Simulation summary

| Compound | Symmetry | Case | Method | Result | measured |
|---|---|---|---|---|---|
| SnGeSiO6 | P312 | - | evGW0@r2SCAN | theoretical minimum direct band gap 5.156 eV | - |
| zinc-blende aluminum nitride | - | at 4 GPa | PBE0 | theoretical minimum direct band gap 6.714 eV | AlN (F-43m): smallest direct gap = 5.93 eV (film, spectroscopic ellipsometry) |
| ordered In0.8Al0.2As0.6Sb0.4 | Cm | - | HSE06 | theoretical minimum direct band gap 0.411 eV; directionally averaged hole effective mass (harmonic mean) 0.078 m0 | - |
| MgZn2O3 | P3m1 | +3% biaxial strain in the (0001) plane | HSE06 | theoretical minimum direct band gap 2.746 eV | MgZn2O3 (alloy, P63mc): band gap = 3.99 eV (film, optical transmission) |
| In2SeS | P3m1 | - | r2SCAN+D3(BJ)-ATM | theoretical minimum direct band gap 1.027 eV | - |
| Mg2SO | Cmmm | +3.6% shear strain between [010] and [100] | HSE06 | theoretical minimum direct band gap 3.326 eV | - |
| La2YLuO6 | P21/c | - | HSE06 | theoretical minimum direct band gap 6.432 eV | - |
| β-selenium dioxide | Pmc21 | -1.6% biaxial strain in the (001) plane | TPSS | theoretical minimum direct band gap 4.152 eV | - |
| Ga3GeCN3 | Pm | at 1.5 GPa | HSE12 | theoretical minimum direct band gap 3.704 eV | - |
| In3P2N | I-4m2 | - | PBE0 | theoretical minimum direct band gap 0.934 eV | - |
| GeSi2 | I-4m2 | -1.2% uniaxial strain along [001] | HSE06 | theoretical minimum direct band gap 1.002 eV | - |
| CaC2 | P42/mnm | - | GW (G0W0@r2SCAN) | theoretical minimum direct band gap 4.840 eV | - |